Relaxed structures from a DFT study of Re on Zn's site in ZnS (F-43m)

They can include metastable forms and reference structures, such as a clean host or a free molecule. Learned potentials proposed many of the starting structures, and made any amorphous part.

A periodic cell (ReS27Zn26, charge +1), relaxed in HSE06:
54
Lattice="-8.0852 0 8.0852 0 8.0852 8.0852 -8.0852 8.0852 0" pbc="T T T"
Zn -2.715 2.721 0.033
Zn -5.36 5.367 0.031
Zn -2.715 0.03 2.715
Zn -5.387 2.7 2.699
Zn -0.031 2.722 2.715
Zn -8.054 5.365 2.726
Zn -2.698 5.393 2.699
Zn -5.361 8.061 2.724
S -4.041 4.04 4.043
S -6.738 6.74 4.049
S -9.429 9.429 4.046
Zn -5.369 0.03 5.369
Zn -8.054 2.722 5.371
Zn -2.698 2.701 5.387
Zn -10.772 5.406 5.399
Zn -5.386 5.391 5.387
Zn -0.029 5.368 5.362
Zn -8.086 8.093 5.399
Zn -2.723 8.06 5.363
Zn -5.401 10.779 5.4
S -6.74 4.05 6.74
S -9.431 6.74 6.739
S -4.048 6.74 6.739
S -12.123 9.429 6.741
S -6.739 9.431 6.74
S -9.43 12.123 6.74
Zn -5.37 2.722 8.053
Zn -8.086 5.409 8.085
Zn -2.723 5.369 8.055
Zn -10.77 8.092 8.084
Zn -5.4 8.093 8.085
Zn -8.085 10.777 8.085
Re -8.083 16.152 8.088
S -9.43 4.05 9.431
S -12.121 6.74 9.433
S -6.738 6.74 9.432
S -14.849 9.401 9.404
S -9.43 9.431 9.431
S -4.046 9.429 9.432
S -12.13 12.125 9.438
S -6.738 12.122 9.432
S -9.407 14.837 9.409
Zn -5.399 5.406 10.771
Zn -8.085 8.092 10.77
Zn -10.77 10.779 10.769
S -9.431 6.741 12.124
S -6.74 9.428 12.125
S -12.126 9.452 12.129
S -14.815 12.124 12.125
S -9.441 12.123 12.133
S -12.127 14.822 12.128
S -12.123 12.123 14.817
S -14.845 14.839 14.849
S -9.402 9.4 14.854

A periodic cell (ReS27Zn26, net moment 1 μB), relaxed in HSE06 with forces of up to 0.10 eV/Å left:
54
Lattice="-8.0852 0 8.0852 0 8.0852 8.0852 -8.0852 8.0852 0" pbc="T T T"
Zn -5.389 2.693 2.695
Zn -8.083 5.418 2.678
Zn -2.682 5.364 2.686
Zn -5.346 8.04 2.741
Zn -10.77 8.085 2.688
Zn -8.061 10.773 2.712
S -4.039 4.029 4.046
S -9.424 9.427 4.046
S -6.735 6.718 4.062
Zn -2.745 8.038 5.339
Zn -10.78 5.403 5.391
Zn -5.397 5.364 5.404
Zn -13.483 8.085 5.4
Zn -8.081 8.087 5.394
Zn -10.776 10.779 5.395
Zn -5.395 10.787 5.395
S -6.743 4.004 6.748
S -9.426 6.73 6.745
S -4.052 6.718 6.741
S -12.125 9.427 6.747
S -6.739 9.433 6.744
S -9.432 12.131 6.739
Re -8.099 0.121 8.071
Zn -13.495 5.42 8.086
Zn -8.085 5.378 8.085
Zn -10.777 8.087 8.089
Zn -5.391 8.087 8.082
Zn -13.462 10.771 8.111
Zn -8.084 10.795 8.086
Zn -2.719 10.783 8.065
Zn -10.756 13.504 8.094
S -9.423 4.003 9.426
S -12.111 6.719 9.436
S -6.742 6.731 9.427
S -9.428 9.433 9.431
S -4.041 9.426 9.428
S -12.116 12.142 9.431
S -6.733 12.128 9.437
S -9.368 14.893 9.382
S -14.773 9.367 9.487
Zn -5.391 5.401 10.778
Zn -8.088 8.086 10.777
Zn -10.776 10.787 10.774
S -9.43 6.719 12.116
S -6.742 9.426 12.126
S -12.129 9.453 12.126
S -14.821 12.142 12.14
S -9.436 12.147 12.113
S -12.128 14.835 12.128
Zn -8.102 10.784 13.448
Zn -8.079 5.418 13.497
S -9.502 9.401 14.749
S -12.143 12.147 14.821
S -14.877 14.893 14.884

A periodic cell (ReS27Zn26, charge -1, net moment 2 μB), relaxed in HSE06:
54
Lattice="-8.0852 0 8.0852 0 8.0852 8.0852 -8.0852 8.0852 0" pbc="T T T"
S -4.041 4.029 4.044
S -6.733 6.727 4.038
S -9.43 9.42 4.024
Zn -5.385 5.397 5.393
Zn -8.082 8.088 5.374
Zn -10.792 10.746 5.384
Zn -8.08 13.48 5.419
S -6.734 4.045 6.738
S -9.433 6.742 6.739
S -4.026 6.729 6.738
S -12.155 9.418 6.742
S -6.732 9.423 6.736
S -9.444 12.093 6.727
Re -8.083 0.097 8.086
Zn -8.085 5.392 8.085
Zn -10.8 8.088 8.088
Zn -5.369 8.087 8.081
Zn -13.481 10.792 8.111
Zn -8.086 10.781 8.084
Zn -10.741 13.486 8.098
Zn -5.428 13.484 8.074
S -9.435 4.046 9.435
S -12.141 6.729 9.434
S -6.736 6.744 9.432
S -9.436 9.423 9.436
S -4.014 9.418 9.431
S -12.116 12.144 9.435
S -6.725 12.092 9.444
S -9.35 14.816 9.367
S -14.792 9.468 9.476
Zn -10.725 16.11 10.731
Zn -10.784 5.397 10.779
Zn -13.484 8.101 10.776
Zn -8.089 8.088 10.797
Zn -5.378 10.747 10.787
Zn -16.152 10.796 10.781
Zn -10.786 10.79 10.785
Zn -13.469 13.484 10.785
Zn -8.089 13.48 10.752
S -9.436 6.727 12.136
S -12.127 9.443 12.128
S -6.738 9.419 12.148
S -14.817 12.143 12.138
S -9.439 12.143 12.118
S -12.127 14.844 12.128
Zn -10.77 8.104 13.48
Zn -13.47 10.79 13.469
Zn -8.103 10.797 13.473
Zn -10.787 13.483 13.469
Zn -13.529 16.109 13.525
S -9.462 9.471 14.783
S -12.138 12.143 14.82
S -14.901 14.814 14.891
Zn -10.776 10.794 16.146

A periodic cell (ReS27Zn26, charge -2, net moment 3 μB), relaxed in HSE06:
54
Lattice="-8.0852 0 8.0852 0 8.0852 8.0852 -8.0852 8.0852 0" pbc="T T T"
S -4.037 4.065 4.017
S -6.759 6.742 4.008
S -9.433 9.446 4.022
Zn -2.804 8.068 5.336
Zn -2.692 2.716 5.373
Zn -5.417 5.412 5.356
Zn -8.086 8.093 5.368
Zn -7.457 1.999 6.1
S -9.439 6.75 6.727
S -4.074 6.71 6.731
S -6.74 9.446 6.724
S -12.109 9.451 6.718
S -9.432 12.148 6.721
S -6.676 4.117 6.762
Re -8.067 0.295 7.821
Zn -8.089 5.394 8.061
Zn -10.782 8.114 8.075
Zn -5.391 8.092 8.075
Zn -13.457 10.813 8.122
Zn -8.086 10.808 8.082
Zn -2.795 10.81 8.082
Zn -10.728 13.546 8.113
S -9.454 4.044 9.402
S -6.751 6.742 9.429
S -12.144 6.752 9.411
S -4.077 9.435 9.448
S -9.433 9.451 9.432
S -12.067 12.157 9.445
S -6.76 12.159 9.431
S -9.357 14.907 9.352
S -14.79 9.477 9.454
Zn -8.082 2.701 10.741
Zn -10.777 5.416 10.742
Zn -10.732 16.148 10.714
Zn -5.36 5.411 10.764
Zn -13.514 8.116 10.756
Zn -8.082 8.12 10.79
Zn -5.412 10.813 10.761
Zn -8.214 13.483 10.78
Zn -10.709 10.869 10.854
S -9.452 6.752 12.111
S -6.662 9.405 12.069
S -12.167 9.473 12.069
S -14.833 12.155 12.097
S -12.064 14.807 12.103
S -9.314 12.063 12.205
Zn -13.477 10.815 13.448
Zn -10.707 13.413 13.407
Zn -13.444 16.13 13.449
Zn -8.078 5.432 13.469
S -9.761 9.495 14.728
S -12.167 12.187 14.794
S -14.808 14.822 14.778
Zn -13.529 13.509 16.138

A periodic cell (ReS27Zn26, charge -3, net moment 2 μB), relaxed in HSE06 with forces of up to 0.11 eV/Å left:
54
Lattice="-8.0852 0 8.0852 0 8.0852 8.0852 -8.0852 8.0852 0" pbc="T T T"
Zn -2.793 2.785 0.038
Zn -5.415 2.772 2.698
Zn -0.038 2.785 2.793
Zn -5.402 8.12 2.767
S -4.038 4.102 4.043
S -6.753 6.725 4.045
S -9.464 9.468 4.08
Zn -2.691 2.772 5.417
Zn -5.435 5.407 5.437
Zn -8.085 8.098 5.369
Zn -2.764 8.127 5.41
Zn -7.662 1.964 5.945
S -12.043 9.377 6.643
S -6.725 4.084 6.73
S -9.423 6.734 6.727
S -6.734 9.468 6.72
S -9.411 12.195 6.742
S -4.058 6.728 6.758
Zn -5.931 1.958 7.676
Re -7.894 0.286 7.905
Zn -8.058 5.363 8.043
Zn -13.51 5.484 8.043
Zn -10.76 8.104 8.07
Zn -5.383 8.111 8.08
Zn -8.077 10.833 8.081
Zn -10.754 13.534 8.204
S -12.151 12.067 9.297
S -9.284 14.973 9.287
S -6.739 6.737 9.413
S -12.139 6.792 9.447
S -9.423 9.459 9.416
S -6.737 12.197 9.419
S -9.456 4.089 9.457
S -4.085 9.47 9.469
S -14.863 9.486 9.727
Zn -2.594 8.089 10.673
Zn -13.4 13.412 10.661
Zn -10.772 5.471 10.791
Zn -8.075 8.115 10.756
Zn -10.777 10.946 10.756
Zn -8.214 13.526 10.756
S -6.639 9.373 12.044
S -12.011 14.761 11.999
S -12.109 9.507 12.114
S -9.32 12.052 12.145
S -14.809 12.228 12.144
S -9.435 6.806 12.151
Zn -13.349 16.063 13.348
Zn -13.46 10.84 13.449
Zn -10.675 13.411 13.377
Zn -8.038 5.5 13.528
S -12.142 12.216 14.796
S -14.752 14.904 14.77
S -9.723 9.475 14.884

A periodic cell (ReS27Zn26, charge +5), relaxed in HSE06 with forces of up to 0.18 eV/Å left:
54
Lattice="-8.0852 0 8.0852 0 8.0852 8.0852 -8.0852 8.0852 0" pbc="T T T"
Zn -2.896 2.897 0.194
Zn -5.249 5.251 0.164
Zn -5.383 2.699 2.701
Zn -2.702 5.38 2.704
Zn -7.92 5.251 2.837
Zn -2.851 0.172 2.854
Zn -0.187 2.885 2.885
Zn -5.215 7.909 2.87
S -4.04 4.028 4.045
S -6.748 6.748 4.074
S -9.405 9.404 4.073
Zn -5.231 0.172 5.233
Zn -7.891 2.897 5.189
Zn -0.166 5.247 5.246
Zn -2.891 7.899 5.194
Zn -2.698 2.698 5.388
Zn -10.748 5.435 5.422
Zn -5.381 5.38 5.384
Zn -5.432 10.757 5.429
Zn -8.076 8.08 5.457
S -9.427 6.74 6.743
S -6.74 9.427 6.743
S -6.759 4.062 6.761
S -4.069 6.752 6.753
S -12.099 9.404 6.765
S -9.411 12.093 6.76
Zn -5.201 2.883 7.899
Zn -2.839 5.247 7.92
Zn -8.085 5.461 8.085
Zn -10.713 8.08 8.094
Zn -5.457 8.082 8.079
Zn -8.082 10.718 8.088
Re -8.077 16.128 8.093
S -14.943 9.312 9.306
S -9.349 14.913 9.346
S -9.409 4.063 9.411
S -12.097 6.749 9.421
S -6.741 6.739 9.43
S -9.428 9.427 9.43
S -4.067 9.404 9.408
S -6.753 12.093 9.417
S -12.119 12.138 9.472
Zn -5.422 5.433 10.748
Zn -8.091 8.083 10.713
Zn -10.741 10.756 10.738
S -9.418 6.752 12.1
S -6.761 9.405 12.101
S -12.133 9.491 12.123
S -14.784 12.139 12.137
S -9.475 12.141 12.115
S -12.127 14.792 12.128
S -12.139 12.141 14.781
S -14.904 14.913 14.909
S -9.296 9.3 14.966

A periodic cell (ReS27Zn26, charge +4, net moment 1 μB), relaxed in HSE06 with forces of up to 0.27 eV/Å left:
54
Lattice="-8.0852 0 8.0852 0 8.0852 8.0852 -8.0852 8.0852 0" pbc="T T T"
Zn -2.82 2.829 0.147
Zn -5.288 5.287 0.122
Zn -5.384 2.704 2.704
Zn -2.707 5.386 2.702
Zn -2.795 0.124 2.807
Zn -7.952 5.282 2.809
Zn -5.27 7.955 2.819
Zn -0.154 2.852 2.851
S -4.04 4.034 4.044
S -6.745 6.745 4.07
S -9.41 9.414 4.071
Zn -7.927 2.861 5.226
Zn -5.289 0.125 5.28
Zn -0.134 5.278 5.273
Zn -2.823 7.948 5.258
Zn -2.697 2.703 5.382
Zn -10.76 5.428 5.419
Zn -5.376 5.385 5.384
Zn -8.076 8.085 5.445
Zn -5.413 10.758 5.425
S -6.756 4.067 6.749
S -9.432 6.742 6.741
S -6.736 9.43 6.744
S -9.416 12.099 6.75
S -4.059 6.748 6.751
S -12.11 9.414 6.751
Zn -5.272 2.822 7.945
Zn -2.795 5.286 7.964
Zn -8.085 5.452 8.084
Zn -10.736 8.088 8.088
Zn -5.435 8.088 8.083
Zn -8.083 10.735 8.086
Re -8.081 16.126 8.092
S -14.894 9.327 9.314
S -9.413 14.895 9.348
S -9.413 4.068 9.422
S -12.108 6.747 9.422
S -6.738 6.742 9.43
S -9.433 9.43 9.427
S -4.058 9.413 9.422
S -6.75 12.099 9.425
S -12.129 12.128 9.454
Zn -8.093 8.087 10.725
Zn -10.759 10.758 10.743
Zn -5.411 5.426 10.751
S -9.421 6.746 12.102
S -6.758 9.416 12.101
S -12.128 9.469 12.127
S -14.784 12.134 12.138
S -9.473 12.138 12.115
S -12.128 14.804 12.128
S -12.125 12.128 14.8
S -14.846 14.894 14.91
S -9.351 9.315 14.956

A periodic cell (ReS27Zn26, charge -1), relaxed in HSE06:
54
Lattice="-8.0852 0 8.0852 0 8.0852 8.0852 -8.0852 8.0852 0" pbc="T T T"
Zn -2.739 2.716 0.04
Zn -2.685 5.357 2.692
S -9.426 9.41 4.044
S -4.036 4.01 4.051
S -6.723 6.705 4.052
Zn -8.039 2.717 5.346
Zn -2.752 7.967 5.333
Zn -5.393 5.357 5.403
Zn -8.075 8.068 5.38
Zn -10.77 10.758 5.402
S -9.429 6.721 6.743
S -12.128 9.411 6.745
S -6.733 9.414 6.742
S -9.426 12.112 6.746
S -6.725 4.011 6.758
S -4.051 6.683 6.759
Zn -8.088 5.368 8.084
Zn -10.793 8.068 8.096
Zn -5.382 8.073 8.085
Zn -13.509 10.709 8.14
Zn -8.077 10.782 8.094
Zn -10.719 13.501 8.137
S -9.309 14.916 9.32
S -9.415 4.011 9.445
S -12.12 6.707 9.449
S -6.738 6.718 9.433
S -14.909 9.304 9.352
S -9.43 9.414 9.437
S -4.034 9.395 9.449
S -12.124 12.111 9.43
S -6.723 12.103 9.449
Zn -13.521 8.091 10.737
Zn -8.098 13.527 10.721
Zn -10.714 16.106 10.741
Zn -8.086 8.074 10.787
Zn -16.118 10.712 10.751
Zn -5.384 10.746 10.786
Zn -10.781 10.774 10.797
Zn -13.466 13.463 10.789
S -9.413 6.684 12.118
S -12.157 9.412 12.098
S -6.721 9.394 12.134
S -14.824 12.112 12.133
S -9.424 12.155 12.095
S -12.128 14.828 12.13
Zn -13.459 10.774 13.475
Zn -16.123 13.5 13.535
Zn -10.785 13.464 13.472
Zn -13.518 16.107 13.544
S -9.681 9.596 14.568
S -12.164 12.157 14.834
S -14.943 14.917 14.947
Re -8.352 8.359 15.908
Zn -13.539 13.53 16.158

A periodic cell (ReS27Zn26, charge -2, net moment 3 μB), relaxed in HSE06:
54
Lattice="-8.0852 0 8.0852 0 8.0852 8.0852 -8.0852 8.0852 0" pbc="T T T"
S -4.031 4.058 4.017
S -6.751 6.747 3.998
S -9.425 9.441 4.017
Zn -5.422 5.404 5.345
Zn -2.841 8.02 5.319
Zn -2.679 2.716 5.372
Zn -8.082 8.087 5.365
Zn -7.435 2.006 6.119
S -9.429 6.742 6.732
S -4.09 6.697 6.739
S -12.096 9.45 6.722
S -6.74 9.444 6.724
S -9.423 12.152 6.723
S -6.65 4.114 6.78
Zn -8.081 5.383 8.068
Zn -10.769 8.111 8.081
Zn -5.401 8.088 8.08
Zn -13.426 10.803 8.144
Zn -8.083 10.812 8.087
Zn -2.792 10.799 8.078
Zn -10.733 13.538 8.111
S -9.361 14.916 9.335
S -9.437 4.017 9.404
S -12.121 6.744 9.415
S -6.755 6.741 9.442
S -14.817 9.411 9.35
S -4.075 9.428 9.447
S -9.422 9.45 9.442
S -6.752 12.169 9.424
S -12.06 12.159 9.464
Zn -10.758 5.395 10.743
Zn -13.518 8.122 10.716
Zn -16.116 10.746 10.726
Zn -10.739 16.138 10.724
Zn -5.365 5.41 10.773
Zn -8.08 8.121 10.812
Zn -5.414 10.814 10.76
Zn -8.21 13.495 10.769
Zn -10.696 10.866 10.866
S -9.446 6.737 12.117
S -6.65 9.405 12.085
S -12.177 9.466 12.051
S -14.837 12.153 12.111
S -12.069 14.804 12.116
S -9.304 12.079 12.2
Zn -13.466 10.807 13.45
Zn -10.702 13.408 13.414
Zn -16.127 13.551 13.513
Zn -13.435 16.121 13.471
S -9.791 9.534 14.613
S -12.177 12.194 14.805
S -14.875 14.956 14.857
Re -8.217 8.416 15.889
Zn -13.548 13.561 16.122

A periodic cell (ReS27Zn26, net moment 3 μB), relaxed in HSE06:
54
Lattice="-8.0852 0 8.0852 0 8.0852 8.0852 -8.0852 8.0852 0" pbc="T T T"
Zn -8.056 5.374 2.695
Zn -2.707 5.396 2.695
Zn -5.383 8.093 2.714
S -4.042 4.022 4.044
S -6.731 6.73 4.043
S -9.427 9.418 4.03
Zn -8.07 2.744 5.36
Zn -10.786 5.405 5.387
Zn -5.379 5.395 5.389
Zn -0.031 5.371 5.389
Zn -8.082 8.086 5.387
Zn -10.793 10.748 5.387
S -6.734 4.053 6.74
S -9.437 6.74 6.737
S -4.023 6.729 6.737
S -12.153 9.416 6.746
S -6.729 9.421 6.736
S -9.438 12.089 6.73
Re -8.076 0.072 8.092
Zn -10.789 2.728 8.08
Zn -5.382 2.728 8.09
Zn -8.085 5.407 8.085
Zn -10.793 8.085 8.088
Zn -5.377 8.084 8.081
Zn -8.085 10.768 8.085
Zn -10.76 13.46 8.069
Zn -5.41 13.46 8.099
S -9.435 4.054 9.431
S -12.146 6.73 9.435
S -6.732 6.74 9.434
S -9.439 9.421 9.435
S -4.017 9.417 9.426
S -12.116 12.142 9.436
S -6.732 12.09 9.441
S -9.367 14.786 9.387
S -14.786 9.491 9.504
Zn -10.741 16.137 10.749
Zn -8.104 2.748 10.81
Zn -5.385 5.404 10.782
Zn -8.088 8.086 10.783
Zn -10.781 10.785 10.779
Zn -5.379 10.75 10.783
S -9.437 6.729 12.129
S -12.124 9.447 12.132
S -6.742 9.418 12.141
S -14.813 12.144 12.14
S -9.441 12.144 12.117
S -12.127 14.847 12.128
Zn -10.782 8.092 13.463
Zn -13.474 10.785 13.476
Zn -13.515 16.135 13.505
S -9.463 9.488 14.763
S -12.136 12.142 14.819
S -14.888 14.782 14.866

A periodic cell (ReS27Zn26, net moment 5 μB), relaxed in HSE06:
54
Lattice="-8.0852 0 8.0852 0 8.0852 8.0852 -8.0852 8.0852 0" pbc="T T T"
Zn -2.711 2.716 0.007
Zn -5.379 5.378 0.012
Zn -2.703 0.008 2.705
Zn -5.388 2.692 2.695
Zn -0.009 2.719 2.714
Zn -8.071 5.379 2.708
Zn -2.696 5.39 2.694
Zn -5.372 8.081 2.715
S -4.042 4.036 4.043
S -6.734 6.735 4.047
S -9.431 9.428 4.044
Zn -5.382 0.008 5.38
Zn -8.077 2.717 5.372
Zn -2.697 2.692 5.39
Zn -10.78 5.397 5.39
Zn -5.389 5.39 5.391
Zn -0.014 5.379 5.377
Zn -8.084 8.089 5.391
Zn -2.711 8.081 5.373
S -6.738 4.041 6.74
S -9.433 6.737 6.739
S -4.043 6.735 6.737
S -12.129 9.428 6.739
S -6.734 9.429 6.737
S -9.432 12.117 6.738
Re -8.08 0.021 8.088
Zn -5.373 2.718 8.078
Zn -8.085 5.399 8.085
Zn -2.705 5.379 8.074
Zn -10.781 8.089 8.086
Zn -5.389 8.089 8.084
Zn -8.085 10.777 8.085
S -9.43 4.042 9.432
S -12.126 6.735 9.435
S -6.737 6.737 9.433
S -9.435 9.429 9.435
S -4.04 9.428 9.432
S -12.125 12.131 9.439
S -6.737 12.117 9.434
S -14.763 9.489 9.495
S -9.475 14.768 9.479
Zn -5.391 5.398 10.78
Zn -8.087 8.089 10.779
Zn -10.78 10.787 10.78
S -9.434 6.735 12.125
S -12.126 9.441 12.129
S -6.738 9.428 12.127
S -14.816 12.131 12.13
S -9.438 12.13 12.127
S -12.127 14.82 12.128
Zn -13.475 10.787 13.476
S -9.487 9.486 14.766
S -12.128 12.13 14.818
S -14.778 14.767 14.778

A periodic cell (ReS27Zn26, charge +2, net moment 3 μB), relaxed in HSE06 with forces of up to 0.12 eV/Å left:
54
Lattice="-8.0852 0 8.0852 0 8.0852 8.0852 -8.0852 8.0852 0" pbc="T T T"
Zn -2.759 2.74 0.039
Zn -5.344 5.37 0.062
Zn -5.394 2.711 2.69
Zn -8.024 5.37 2.743
Zn -2.686 5.35 2.688
Zn -2.752 0.091 2.752
Zn -0.041 2.739 2.759
Zn -5.294 7.99 2.792
S -4.04 4.026 4.045
S -6.732 6.726 4.077
S -9.418 9.425 4.065
Zn -5.334 0.091 5.332
Zn -8.046 2.741 5.323
Zn -0.061 5.37 5.342
Zn -2.79 7.995 5.294
Zn -2.689 2.71 5.396
Zn -10.765 5.414 5.405
Zn -5.397 5.351 5.4
Zn -8.078 8.084 5.422
Zn -5.406 10.774 5.406
S -9.425 6.732 6.745
S -4.072 6.729 6.734
S -6.741 9.436 6.743
S -9.421 12.135 6.748
S -6.755 4.009 6.756
S -12.106 9.425 6.752
Zn -5.329 2.737 8.044
Zn -2.741 5.37 8.023
Re -8.085 0.08 8.086
Zn -8.085 5.401 8.085
Zn -10.749 8.084 8.092
Zn -5.42 8.085 8.079
Zn -8.084 10.775 8.086
S -9.414 4.008 9.416
S -12.094 6.726 9.439
S -6.744 6.732 9.426
S -9.428 9.436 9.429
S -4.062 9.427 9.42
S -12.119 12.139 9.446
S -6.746 12.135 9.425
S -9.383 14.895 9.388
S -14.772 9.335 9.485
Zn -8.092 8.085 10.749
Zn -5.406 5.414 10.764
Zn -10.765 10.774 10.764
S -9.435 6.729 12.097
S -6.75 9.427 12.107
S -12.128 9.463 12.128
S -14.807 12.139 12.137
S -9.449 12.141 12.118
S -12.127 14.822 12.128
S -9.482 9.346 14.771
S -12.137 12.141 14.808
S -14.867 14.895 14.873

A periodic cell (ReS27Zn26, charge +2, net moment 1 μB), relaxed in HSE06 with forces of up to 0.18 eV/Å left:
54
Lattice="-8.0852 0 8.0852 0 8.0852 8.0852 -8.0852 8.0852 0" pbc="T T T"
Zn -2.732 2.741 0.067
Zn -5.333 5.339 0.063
Zn -2.74 0.069 2.744
Zn -5.392 2.709 2.702
Zn -2.696 5.388 2.702
Zn -5.344 8.032 2.744
Zn -0.067 2.758 2.754
Zn -8.027 5.34 2.753
S -4.041 4.042 4.044
S -6.745 6.744 4.051
S -9.421 9.427 4.053
Zn -5.346 0.068 5.342
Zn -8.017 2.758 5.331
Zn -0.06 5.34 5.332
Zn -2.738 8.03 5.344
Zn -2.693 2.708 5.384
Zn -10.772 5.415 5.408
Zn -5.39 5.388 5.382
Zn -8.083 8.092 5.416
Zn -5.398 10.768 5.409
S -6.749 4.053 6.743
S -9.432 6.742 6.74
S -4.056 6.741 6.736
S -12.115 9.431 6.737
S -6.736 9.43 6.743
S -9.421 12.12 6.742
Zn -5.354 2.74 8.021
Zn -2.75 5.341 8.021
Zn -8.085 5.422 8.085
Zn -10.763 8.091 8.083
Zn -5.407 8.091 8.086
Zn -8.085 10.763 8.085
Re -8.081 16.142 8.089
S -9.419 4.053 9.429
S -12.113 6.741 9.436
S -6.737 6.742 9.432
S -14.869 9.375 9.367
S -9.433 9.43 9.428
S -4.055 9.431 9.435
S -12.134 12.121 9.437
S -6.748 12.121 9.43
S -9.42 14.861 9.378
Zn -5.399 5.414 10.762
Zn -8.087 8.092 10.753
Zn -10.772 10.768 10.76
S -9.423 6.743 12.119
S -12.125 9.447 12.13
S -6.747 9.428 12.118
S -14.799 12.126 12.128
S -9.457 12.125 12.129
S -12.127 14.82 12.129
S -12.118 12.119 14.817
S -9.382 9.372 14.896
S -14.835 14.858 14.88

A periodic cell (ReS27Zn26, charge +4, net moment 1 μB), relaxed in DD-RSH-CAM with forces of up to 0.23 eV/Å left:
54
Lattice="-8.0852 0 8.0852 0 8.0852 8.0852 -8.0852 8.0852 0" pbc="T T T"
Zn -2.816 2.829 0.142
Zn -5.288 5.283 0.121
Zn -5.384 2.7 2.702
Zn -2.705 5.387 2.699
Zn -2.794 0.123 2.809
Zn -0.146 2.848 2.849
Zn -7.957 5.284 2.808
Zn -5.274 7.959 2.82
S -4.04 4.035 4.044
S -6.748 6.747 4.069
S -9.406 9.413 4.07
Zn -7.935 2.857 5.229
Zn -5.29 0.124 5.277
Zn -0.129 5.28 5.274
Zn -2.819 7.953 5.258
Zn -2.696 2.7 5.385
Zn -10.76 5.427 5.42
Zn -5.377 5.386 5.386
Zn -8.075 8.085 5.447
Zn -5.412 10.757 5.425
S -9.433 6.743 6.741
S -6.735 9.43 6.744
S -6.761 4.066 6.751
S -4.056 6.752 6.753
S -12.113 9.411 6.754
S -9.412 12.101 6.751
Zn -5.275 2.822 7.948
Zn -2.796 5.283 7.965
Zn -8.085 5.453 8.085
Zn -10.735 8.086 8.088
Zn -5.436 8.087 8.083
Zn -8.083 10.733 8.087
Re -8.08 16.128 8.092
S -14.898 9.322 9.307
S -9.408 14.903 9.339
S -9.408 4.067 9.42
S -6.737 6.742 9.43
S -12.112 6.751 9.421
S -9.434 9.431 9.427
S -4.054 9.411 9.418
S -6.753 12.102 9.424
S -12.13 12.128 9.457
Zn -8.093 8.086 10.723
Zn -10.76 10.757 10.744
Zn -5.411 5.425 10.75
S -9.419 6.749 12.103
S -6.763 9.415 12.102
S -12.128 9.472 12.127
S -14.779 12.136 12.139
S -9.478 12.139 12.114
S -12.128 14.799 12.129
S -12.125 12.129 14.796
S -14.851 14.901 14.919
S -9.349 9.31 14.963

A periodic cell (ReS27Zn26, charge +3, net moment 2 μB), relaxed in DD-RSH-CAM:
54
Lattice="-8.0852 0 8.0852 0 8.0852 8.0852 -8.0852 8.0852 0" pbc="T T T"
Zn -2.781 2.785 0.106
Zn -5.307 5.313 0.094
Zn -5.387 2.705 2.699
Zn -2.701 5.39 2.702
Zn -2.776 0.102 2.777
Zn -0.103 2.785 2.78
Zn -7.992 5.312 2.78
Zn -5.306 7.995 2.779
S -4.041 4.04 4.044
S -6.745 6.749 4.058
S -9.419 9.421 4.061
Zn -5.307 0.103 5.307
Zn -7.981 2.785 5.305
Zn -0.093 5.313 5.307
Zn -2.781 7.992 5.304
Zn -2.697 2.704 5.387
Zn -10.759 5.415 5.412
Zn -5.384 5.389 5.383
Zn -8.083 8.089 5.428
Zn -5.411 10.763 5.412
S -6.749 4.062 6.749
S -9.431 6.741 6.739
S -4.059 6.749 6.746
S -12.108 9.421 6.75
S -6.739 9.433 6.74
S -9.42 12.113 6.749
Zn -5.306 2.784 7.981
Zn -2.777 5.314 7.99
Zn -8.085 5.436 8.085
Zn -10.742 8.089 8.087
Zn -5.429 8.09 8.083
Zn -8.085 10.749 8.086
Re -8.079 16.131 8.091
S -9.42 4.062 9.422
S -12.111 6.749 9.426
S -6.738 6.741 9.432
S -14.901 9.363 9.35
S -9.43 9.433 9.431
S -4.061 9.422 9.422
S -6.748 12.113 9.424
S -9.387 14.875 9.384
S -12.128 12.125 9.454
Zn -8.087 8.09 10.741
Zn -5.411 5.415 10.758
Zn -10.759 10.764 10.758
S -9.423 6.75 12.112
S -6.75 9.422 12.11
S -12.127 9.46 12.128
S -14.799 12.125 12.127
S -9.456 12.124 12.13
S -12.126 14.802 12.128
S -12.125 12.124 14.801
S -9.345 9.353 14.914
S -14.868 14.875 14.871

A periodic cell (ReS27Zn26, charge +1), relaxed in DD-RSH-CAM with forces of up to 0.11 eV/Å left:
54
Lattice="-8.0852 0 8.0852 0 8.0852 8.0852 -8.0852 8.0852 0" pbc="T T T"
Zn -2.714 2.72 0.032
Zn -5.36 5.367 0.031
Zn -2.715 0.03 2.715
Zn -5.388 2.699 2.699
Zn -0.03 2.72 2.713
Zn -8.054 5.365 2.726
Zn -2.698 5.393 2.699
Zn -5.362 8.062 2.723
S -4.041 4.041 4.043
S -6.738 6.741 4.048
S -9.429 9.429 4.046
Zn -5.369 0.03 5.369
Zn -8.055 2.72 5.372
Zn -2.697 2.7 5.387
Zn -10.772 5.404 5.399
Zn -5.386 5.391 5.387
Zn -0.029 5.368 5.362
Zn -8.085 8.092 5.4
Zn -2.721 8.062 5.365
Zn -5.4 10.778 5.4
S -6.74 4.051 6.741
S -9.431 6.74 6.739
S -4.048 6.741 6.739
S -12.123 9.429 6.741
S -6.739 9.432 6.74
S -9.429 12.123 6.74
Zn -5.371 2.721 8.054
Zn -8.086 5.409 8.085
Zn -2.722 5.369 8.055
Zn -10.77 8.092 8.085
Zn -5.401 8.092 8.085
Zn -8.085 10.776 8.085
Re -8.083 16.151 8.088
S -9.43 4.051 9.431
S -12.122 6.742 9.433
S -6.738 6.74 9.432
S -14.851 9.4 9.403
S -9.431 9.432 9.431
S -4.047 9.429 9.431
S -12.13 12.125 9.439
S -6.739 12.122 9.432
S -9.406 14.839 9.408
Zn -5.399 5.405 10.771
Zn -8.085 8.091 10.77
Zn -10.77 10.779 10.769
S -9.431 6.742 12.124
S -6.741 9.429 12.125
S -12.126 9.452 12.129
S -14.815 12.124 12.125
S -9.441 12.124 12.133
S -12.127 14.821 12.128
S -12.123 12.123 14.816
S -9.4 9.398 14.856
S -14.846 14.84 14.85
